Within PBE, AgScSe2 [P4/mmm] is found to have a mean density of states in a window of roughly ±0.2 eV centred on E<sub>F</sub> of 0.336 states/eV per atom.

Within PBEsol, zirconium nitride [P6<sub>3</sub>/mmc] (+0.5% uniaxial strain along [0001]) is found to have a mean density of states in a window of roughly ±0.2 eV centred on E<sub>F</sub> of 0.271 states/eV per atom.

Within WC, TaWAl<sub>6</sub> [P4/mmm] is found to have a mean density of states in a window of roughly ±0.2 eV centred on E<sub>F</sub> of 0.460 states/eV per atom.

Within PBE, MgPt [P2<sub>1</sub>3] is found to have a mean density of states in a window of roughly ±0.2 eV centred on E<sub>F</sub> of 0.405 states/eV per atom.

MnAu<sub>2</sub> [I4/mmm] (+2.4% biaxial strain in the (001) plane, other dimensions held) was studied in PBEsol, where its mean density of states in a window of roughly ±0.2 eV centred on E<sub>F</sub> equals 0.343 states/eV per atom, its ⟨v<sub>F</sub>⟩ equals 7.736 10⁵ m/s, its spin polarization around the Fermi energy equals -6.41 %, its maximum atom-resolved spin moment equals 3.769 Bohr magnetons, its energy relative to the unstrained structure equals 16.41 meV atom⁻¹ and its mean in-plane stress σ<sub>∥</sub> (positive = tensile) equals 6.431 GPa. As measured, unstrained MnAu2 (I4/mmm) has an ordered moment of 3.6 μB (powder, for Mn, 0 K, neutron diffraction).

hcp Mg [P63/mmc] was studied in RPBE, where its mean density of states in a window of roughly ±0.2 eV centred on E<sub>F</sub> equals 0.439 states/eV per atom, its intraband plasma frequency ω<sub>p</sub> (isotropic average) equals 7.623 eV, its intraband plasma frequency ω<sub>p</sub> (E ∥ ab) equals 7.437 eV, its Drude ħω_p (c-axis component) equals 7.981 eV, its orientation-averaged ρλ product equals 9.631 10⁻¹⁶ Ω m² and its in-plane ρ<sub>0</sub> × λ (⊥ c) equals 9.943 10⁻¹⁶ Ω m².

Within PBEsol, VPtTe<sub>4</sub> [P2/m] (+2.4% biaxial strain in the (001) plane, other dimensions held) is found to have a mean density of states in a window of roughly ±0.2 eV centred on E<sub>F</sub> of 0.663 states/eV per atom, a spin polarization around the Fermi energy of 52.41 %, a maximum atom-resolved spin moment of 1.614 Bohr magnetons, an energy relative to the unstrained structure of 8.354 meV atom⁻¹ and a mean in-plane stress σ<sub>∥</sub> (positive = tensile) of 2.005 GPa.

TiTa<sub>2</sub>NbC<sub>4</sub> [P2/m] (+1.5% biaxial strain in the (001) plane, other dimensions held) was studied in PBEsol, where its mean density of states in a window of roughly ±0.2 eV centred on E<sub>F</sub> equals 0.350 states/eV per atom, its energy relative to the unstrained structure equals 10.84 meV atom⁻¹ and its mean in-plane stress σ<sub>∥</sub> (positive = tensile) equals 10.58 GPa.

CoAgAl [I4mm] (-0.8% uniaxial strain along [001]) was studied in r²SCAN (remark: doubtful), where its mean density of states in a window of roughly ±0.2 eV centred on E<sub>F</sub> equals 0.445 states/eV per atom.

Within r²SCAN, Ru<sub>3</sub>Pt [Pmm2] is found to have a mean density of states in a window of roughly ±0.2 eV centred on E<sub>F</sub> of 1.038 states/eV per atom and a ⟨v<sub>F</sub>⟩ of 4.040 10⁵ m/s.

Tl<sub>5</sub>Sb<sub>4</sub>Bi [I-4m2] was studied in LDA, where its mean density of states in a window of roughly ±0.2 eV centred on E<sub>F</sub> equals 0.160 states/eV per atom.

Within PBEsol, SrZrBi<sub>2</sub> [R-3m] is found to have a mean density of states in a window of roughly ±0.2 eV centred on E<sub>F</sub> of 0.269 states/eV per atom and a ⟨v<sub>F</sub>⟩ of 5.683 10⁵ m/s.

Within RPBE, CsScBr<sub>2</sub>Cl [P4/mmm] (+0.75% biaxial strain in the (110) plane) is found to have a mean density of states in a window of roughly ±0.2 eV centred on E<sub>F</sub> of 0.791 states/eV per atom, an energy relative to the unstrained structure of 0.801 meV atom⁻¹ and a mean in-plane stress σ<sub>∥</sub> (positive = tensile) of 0.321 GPa.

Within PBE+D4, AlBAs<sub>2</sub> [P-3m1] is found to have a mean density of states in a window of roughly ±0.2 eV centred on E<sub>F</sub> of 0.340 states/eV per atom.

Within rSCAN, TiCoNi<sub>2</sub>Al<sub>4</sub> [Pm] (on the lattice of TiCoNi2Si4) is found to have a mean density of states in a window of roughly ±0.2 eV centred on E<sub>F</sub> of 0.536 states/eV per atom.

Within PBE, IrPt3Si4 [Pm] is found to have a mean density of states in a window of roughly ±0.2 eV centred on E<sub>F</sub> of 0.246 states/eV per atom.